First-principles data

| formula | symmetry | functional | remark | volume [Å³ per atom] | measured |
|---|---|---|---|---|---|
| rock-salt indium monoselenide | - | HSE06 | - | 25.2 | - |
| MnNi₂Zn | Fm3̄m | PBEsol | - | 11.5 | - |
| Pu₂Rh₂In | P4/mbm | r2SCAN | - | 21.4 | - |
| Au₄Al | Cmmm | r2SCAN | - | 18.1 | Au4Al (P213): volume = 16.59 Å³/atom (diffraction) |
| SrAuCuGe2 | I-4m2 | PBEsol | - | 19.5 | - |
| LaYSbO₄I | I4/mmm | PBEsol | - | 18.0 | - |
| SmB2C2 | P4/mbm | r2SCAN | - | 11.1 | - |
| YAgSe₂ | P3̄m1 | r2SCAN | - | 24.1 | - |
| CaZn₂AlSi | Imm2 | PET-OMat-S (machine-learned potential) | - | 18.7 | - |
| Rh₂Pd₃ | R3̄m | PBEsol | - | 14.1 | - |
| Au₈Al | C2/m | PBEsol | - | 16.8 | - |
| TiCo | Immm | r2SCAN | - | 13.0 | - |
| UOs₂ | P6₃/mmc | r2SCAN | - | 17.4 | UOs2 (Fd-3m): volume = 17.68 Å³/atom (diffraction) |
| In₇GaAl₂P₆As₄ | C2 | PBEsol | doubtful: it relaxed to a cell whose proportions differ from the given one's by over 8% | 24.8 | - |
| Ru₂Rh₃Pt₂ | C2/m | PET-OMAD-S (machine-learned potential) | - | 13.8 | - |
| ScNbFeGe₂ | C2/m | MACE-MPA-0 (machine-learned potential) | - | 16.3 | - |